DFT results

Q: What does LAK give for hexagonal GdAgGe (P-62m, hexagonal)?
A: The length of lattice vector a is 7.330 Å and the unit cell dimension c is 4.309 Å.
Measurements on it find a = 7.17, c = 4.241 Å (hexagonal ZrNiAl-type, single crystal, 300 K, powder XRD).

Task: estimate the OFR2 result for hexagonal VSi2.
Answer: length of lattice vector a 4.526 Å and unit cell dimension c 6.325 Å
In experiments on VSi2 (P6422), a = 4.56, c = 6.36 Å (C40).